{"compound": "AlGa3Ag4Ba2", "space_group": "C222", "system": "neutral Al antisite on the Ag site (Al_Ag) (site 1 of 3), 30-atom cell", "method": "PBEsol", "density of states N(E) averaged over approximately E_F ± 0.4 eV [states/eV per atom]": 0.561}
{"compound": "Al4CuCo2Ru", "space_group": "P4/mmm", "system": "neutral vacancy on the Ru sublattice (V_Ru), 32-atom cell, from the pure elements", "method": "HSE06", "remark": "doubtful: it includes the strain energy of another functional's geometry", "defect formation energy [eV]": 3.01}
{"compound": "perovskite TaKO3", "method": "r2SCAN50", "calculated energy band gap [eV]": 6.80, "observed": "band gap 3.6 eV (powder, diffuse reflectance absorption spectroscopy)"}
{"compound": "Ni3Sn-type Pt3U(0001) surface", "system": "7.4 Å film", "method": "PBEsol", "electron work function [eV]": 4.47}
{"compound": "RhSc6As2(10-10) surface", "space_group": "P-62m", "system": "19.0 Å film", "method": "HSE06", "density of states N(E) averaged over approximately E_F ± 0.2 eV [states/eV per atom]": 0.730}
{"compound": "ZrSiO4", "space_group": "I41/amd", "system": "Ag substituting for Zr, 1 in 6", "method": "r2SCAN", "substitutional energy [eV]": 15.05}
{"compound": "RhFrF6(11-20) surface", "space_group": "R-3", "system": "12.0 Å film", "method": "HSE06", "remark": "doubtful: the cell isn't fully relaxed", "EA [eV]": 7.22}
{"compound": "Ga2SnTe", "space_group": "I-42d", "method": "PBEsol", "shear modulus (VRH average) [GPa]": 23.54, "Young's modulus (Voigt–Reuss–Hill average) [GPa]": 59.72, "single-crystal elastic constant C11 [GPa]": 64.03, "single-crystal elastic constant C12 [GPa]": 33.69, "single-crystal elastic constant C13 [GPa]": 31.51}
{"compound": "Cd5S2Se3", "space_group": "C2", "method": "r2SCAN", "ΔH_f [eV atom⁻¹]": -0.79}
{"compound": "In4AlP2Sb3", "space_group": "P1", "system": "neutral Sb vacancy (site 3 of 3), 30-atom cell, from the pure elements", "method": "r2SCAN", "remark": "doubtful", "defect formation energy [eV]": 2.47}
{"compound": "TiAl3-type Pd3V", "system": "Ag substituting for Pd (Ag_Pd) (site 1 of 2), 1 in 24", "method": "PBEsol", "remark": "doubtful", "density of states N(E) averaged over approximately E_F ± 0.4 eV [states/eV per atom]": 0.834, "spin polarization near the Fermi level [%]": 12.64, "total spin magnetic moment of the cell [Bohr magnetons]": 2.204, "largest atomic spin magnetic moment [Bohr magnetons]": 0.969}
{"compound": "Au3Pd2La3(110) surface", "space_group": "Cmcm", "system": "7.7 Å film", "method": "PET-OMAD-S (machine-learned potential)", "specific surface energy [J/m2]": 1.09}